[PET-MAD-S 1.6 (machine-learned potential)] Sr4S3O [C2/m]: volume = 25 Å³ per atom
[r²SCAN+SOC] LaNi3Cu2 [P6/mmm], +1.2% biaxial strain in the (0001) plane: volume = 15 Å³ per atom
[HSE06+D3(BJ)] ZrTe2 [R-3m], -1% biaxial strain in the (0001) plane: volume = 29 Å³ per atom
[DFT (PBEsol)] Mg3ZnO4 [Cmmm], +1.2% biaxial strain in the (001) plane: volume = 10 Å³ per atom
[r²SCAN+D3(BJ)-ATM] LuScBiTe [P1]: volume = 27 Å³ per atom
[PBEsol+U] CdZn3Se4 [P-4m2]: volume = 23 Å³ per atom
[DFT (r2SCAN)] corundum V2O3, -2% biaxial strain in the (11-20) plane (remark: doubtful): volume = 10 Å³ per atom; vs measured: unstrained V2O3 (R-3c): volume 9.86 Å³/atom (diffraction)
[DFT (PBEsol)] Cu2SiSe3 [Imm2], at 0.5 GPa: volume = 20 Å³ per atom